Benchmark for wolframite-type FeWO4

### Bulk modulus
| source | value | notes |
|---|---|---|
| r²SCAN | 162 GPa | calculated |
| expt. | 136 GPa | powder, high-pressure XRD to 20 GPa |

### Néel temperature
| source | value | notes |
|---|---|---|
| r2SCAN+U | 27 K | calculated |
| expt. | 75.9 K | - |
| expt. | 76 K | wolframite |